DFT results

According to PET-OMat-S (machine-learned potential), La2PdNiGa4 [Amm2] has a volume of 20.9 Å³/atom.
At the PBEsol level, AlB3P4 [P-43m] (+1.5% uniaxial strain along [111], other dimensions held) (remark: doubtful) shows a static dielectric constant of 10.5.
According to SevenNet-l3i5+D3(BJ) (machine-learned potential), ordered InTe$_{0.25}$Se$_{0.25}$S$_{0.5}$ [#156] has a lowest optical phonon at the zone centre (negative if imaginary) of 17.87 cm⁻¹.
According to PBE, Co$_{2}$MoSi$_{6}$ [#164] (at 5 GPa) has a volume of 13.6 Å³/atom.
At the PBE level, TiPtSi2 [Pmn21] (+3% biaxial strain in the (001) plane) shows a longest distance from Si to its first shell of neighbours of 2.711 Å and a strain normal to the (001) plane of -2.468 %.
At the r2SCAN+D3(BJ) level, PbGeCS [P3m1] (remark: doubtful: it includes the strain energy of another functional's geometry) shows a formation energy of 0.38 eV/atom.
At the HSE06 level, silica (SiO$_{2}$) [#180] shows a theoretical band gap of 7.26 eV. When SiO2 (phase not stated) is measured, the band gap is 9.0 eV (indirect).
According to PBE, WSiC$_{2}$ [#115] has a resistivity times mean free path, ρλ (in the basal plane) of 7.253 10⁻¹⁶ Ω m² and a resistivity times mean free path, ρλ (along c) of 8.719 10⁻¹⁶ Ω m².
According to AM05, Ni$_{2}$Ir$_{4}$Fe$_{3}$Si$_{3}$ [#164] (remark: doubtful: the average over energy may be far from the value at the Fermi level itself, and can even change the other way) has a density of states within about 0.4 eV of the Fermi level of 0.868 states/eV per atom.
At the PET-OMat-S (machine-learned potential) level, nickeline (nickel arsenide) [#194] (-1% biaxial strain in the (10-10) plane) shows an energy relative to the unstrained cell of 1.604 meV/atom and a mean in-plane stress, positive in tension of -1.775 GPa.
According to optB88-vdW, Zn$_{4}$ScLiGe$_{4}$ [#99] has a volume of 18.8 Å³/atom.
According to PET-MAD-S 1.6+D3(BJ) (machine-learned potential), ScAlO3 [R3] (-1% biaxial strain in the (0001) plane) has a volume of 9.8 Å³/atom. In experiments on unstrained ScAlO3 (Pnma), the volume is 9.30 Å³/atom (283 K, diffraction).
At the WC level, TiO2-II [Pbcn] shows a theoretical band gap of 2.64 eV. Measurements on TiO2 (Pbcn) find a band gap of 3.18 eV (powder, nanostructure, valence-loss EELS and UV-VIS diffuse reflectance).
According to rev-vdW-DF2, HfZrSe3Te [P3m1] has a density of states within about 0.2 eV of the Fermi level of 0.204 states/eV per atom.
At the r2SCAN level, AlGaS$_{3}$ [#9] (+1.5% biaxial strain in the (001) plane) shows a longest distance from Al to its first shell of neighbours of 2.309 Å and a strain normal to the (001) plane of -0.549 %.
At the WC level, LaYNb2O8 [C2] (+4.5% biaxial strain in the (010) plane) shows a mean electron effective mass of 1.24 m_e.
According to MACE-MPA-0 (machine-learned potential), Sn$_{2}$Au [#225] (on the lattice of AuIn2) has a shear modulus (Hill average) of 14.46 GPa, a Young's modulus (Hill average) of 41.22 GPa, an elastic constant C11 of 121.9 GPa, an elastic constant C12 of 76.82 GPa and an elastic constant C44 of 10.66 GPa. In the lab, unstrained Sn2Au (Pbca) shows a Young's modulus of 103 GPa (nanoindentation).
At the LDA level, Zn$_{2}$GeSe$_{3}$ [#156] shows a volume of 24.2 Å³/atom.
At the SevenNet-l3i5 (machine-learned potential) level, Sn$_{2}$Ni$_{3}$Mn$_{3}$ [#38] (-1.2% biaxial strain in the (001) plane) shows an energy relative to the unstrained cell of 2.109 meV/atom and a mean in-plane stress, positive in tension of -2.054 GPa.
At the PET-OMat-S (machine-learned potential) level, SnHfSr$_{2}$O$_{6}$ [#225] shows a volume of 14.0 Å³/atom.
At the PBE level, FeCo3B2 [Fmm2] shows a formation energy of -0.26 eV/atom.
According to r2SCAN+D3(BJ), TaMo3S8 [P-6m2] (+4.5% uniaxial strain along [0001]) has a density of states within about 0.4 eV of the Fermi level of 0.165 states/eV per atom, an energy relative to the unstrained cell of 4.790 meV/atom and a uniaxial stress, positive in tension of 1.614 GPa.
According to PBE, matlockite-type BaFI (remark: without LO-TO splitting) has a highest zone-center phonon frequency of 239 cm-1.
At the PBEsol level, PdTaNb$_{2}$Si$_{4}$ [#6] shows a density of states within about 0.2 eV of the Fermi level of 0.421 states/eV per atom.